Calculated properties

[r2SCAN+rVV10] Rb2AgCoCl6 [Fm-3m], neutral Ag-on-Rb antisite, 40-atom cell, from the pure elements: formation energy E_f = 4.34 eV
[MS-PBEl] Ca₂HfZrSb₄ [#10], neutral Sb on the Hf site, 32-atom supercell: mean density of states in a window of roughly ±0.4 eV centred on EF = 0.244 states/eV per atom
[SCAN+rVV10] MgAl₂O₄ [#63], As-for-O substitution (next to 4 Al), 1 out of 40 (remark: doubtful: it includes the strain energy of another functional's geometry): energy of substitution = 11.64 eV
[HSE06+D3(BJ)] InGaSe₃ [#11], 2D sheet, 4 monolayers: calculated Eg (direct) = 1.808 eV
[HSE03] Mg3Y [Pm-3m] (remark: doubtful): mean density of states in a window of roughly ±0.4 eV centred on EF = 0.699 states/eV per atom
[vdW-DF2] La₈Sb₂SeS₅ [#69]: calculated band gap = 0.00 eV
[SCAN+rVV10] beta-CuCNS [#160], In-for-Cu substitution, 1 out of 8 (remark: doubtful: it includes the strain energy of another functional's geometry): energy of substitution = 0.80 eV
[BEEF-vdW] Ag₂RuBr₆ [#148], 2D sheet, 2 monolayers: energy of cleavage = 0.19 J/m^2
[HSE06+D3] In2Al5GaSe4S4 [Cm]: ρ = 3.698 g/cm^3, nearest-neighbor distance averaged over all atoms = 2.422 angstrom, lattice constant a = 33.71 angstrom, b-axis lattice constant = 3.710 angstrom, length of lattice vector c = 6.426 angstrom, lattice angle β of the conventional cell = 101.0 °
[DFT-HSE06] RbHgSbSe₃ [#14]: calculated largest spacing between adjacent energy levels near the Fermi level = 1.845 eV, calculated gap between the highest occupied and lowest unoccupied levels = 1.845 eV; vs observed: optical gap = 1.7 eV (roughly, at an unstated temperature, by diffuse reflectance)
[DFT-r2SCAN] Cs₆Li₉S₂Br₁₃ [#1], well-separated dopants: total magnetization of the cell = 2 μ_B, max. atomic spin moment ms = 0.574 μ_B, defect–defect interaction energy (negative if attractive) = -0.025 eV
[DFT-r2SCAN] WCu4Al3, (110) film, about 8 Å thick: mean density of states in a window of roughly ±0.2 eV centred on EF = 0.221 states/eV per atom